According to DFT-PBE, monoclinic Ba₂SrTi₃O₉ (space group No. 6) (-1.6% biaxial strain in the (001) plane) has an electron band mass of 0.76 m_e.
At the DFT-PBE level, cubic SrTiO₃ (-3% uniaxial strain along [111]) shows an electron band mass of 0.55 m_e. In experiments on SrTiO3 (Pm-3m), the electron mass is 1.5 mₑ (a cyclotron mass, at a low temperature, by quantum oscillations, on electron-doped single crystals).
At the DFT-PBEsol level, rhombohedral YScGa₂N₄ (space group No. 166) shows an electron band mass of 0.30 m_e.
According to DFT-PBEsol, cubic SrCaSn₂O₆ (space group No. 225) (at 5 GPa) has an electron band mass of 0.23 m_e.
At the DFT (LDA) level, rhombohedral BiVC₂ (space group No. 160) (remark: doubtful: the gap is so narrow that the bands may be inverted) shows an electron band mass of 0.87 m_e.
At the mBJ level, tetragonal NaLaPb₂O₆ (space group No. 121) shows an electron band mass of 0.27 m_e.
At the DFT (LDA) level, monoclinic ZnV₂O₆ (space group No. 5) (remark: doubtful: this method may have relaxed the cell to another structure than the given one) shows an electron band mass of 3.71 m_e.
At the SCAN level, orthorhombic Sr₂HfTiO₆ (space group No. 25) (+3% shear strain between [010] and [100]) shows an electron band mass of 1.56 m_e.
At the mBJ level, LaLuAl2O6 (space group Pm) shows an electron band mass of 1.24 m_e.
According to PBE+D3, anti-Ruddlesden-Popper Sr4P2O (space group I4/mmm) (+3% biaxial strain in the (001) plane) has an electron band mass of 0.27 m_e.
At the r2SCAN+rVV10 level, orthorhombic Pb₃Zr₂TiO₉ (space group No. 38) shows an electron band mass of 1.29 m_e.
According to DFT-PBE, Zn2SnGeN4 (space group Pc) (+1.5% uniaxial strain along [001]) (remark: doubtful: the differences between the cells may be largely numerical noise or rounding) has an electron band mass of 0.09 m_e.
According to WC, hexagonal In₂GaAlO₆ (space group No. 187) has an electron band mass of 0.23 m_e.
At the DFT-PBEsol level, orthorhombic Ba₂PbTi₃O₉ (space group No. 35) (remark: doubtful) shows an electron band mass of 0.64 m_e.
At the DFT-PBE level, rhombohedral Ag₂TaNbO₆ (space group No. 146) (+2.4% biaxial strain in the (0001) plane) shows an electron band mass of 0.73 m_e.
At the GLLB-SC level, monoclinic Sc₂GaN₃ (space group No. 12) shows an electron band mass of 0.45 m_e.
At the DFT-PBE level, Ca5As3H (space group P63/mcm) (+1% biaxial strain in the (0001) plane) (remark: doubtful) shows an electron band mass of 0.96 m_e.
According to rev-vdW-DF2, monoclinic SnGe₃S₂Se₂ (space group No. 6) (+2.4% uniaxial strain along [010], other dimensions held) (remark: doubtful) has an electron band mass of 0.30 m_e.
According to rev-vdW-DF2, trigonal HfSnS₄ (space group No. 164) (+1.6% uniaxial strain along [11-20]) (remark: doubtful) has an electron band mass of 0.46 m_e.
At the LAK level, rhombohedral Sc₂In₂AlN₅ (space group No. 160) (-2.25% uniaxial strain along [0001]) shows an electron band mass of 0.53 m_e.
According to DFT-PBEsol, tetragonal Li₂CaI₄ (space group No. 111) has an electron band mass of 0.33 m_e.
At the GFN1-xTB (tight binding) level, TiO₂-II (space group No. 60) (-1% uniaxial strain along [001]) (remark: doubtful) shows an electron band mass of 4.49 m_e. As measured, unstrained TiO2 (anatase, I41/amd) has an electron mass of 1 m_e (single crystal).
According to mBJ, monoclinic ordered Mg₀.₅Zn₀.₅O (space group No. 8) (at 12 GPa) has an electron band mass of 0.41 m_e.
At the vdW-DF2 level, orthorhombic W₂MoO₉ (space group No. 65) (-0.75% uniaxial strain along [010]) (remark: doubtful: the gap is so narrow that the bands may be inverted) shows an electron band mass of 0.23 m_e.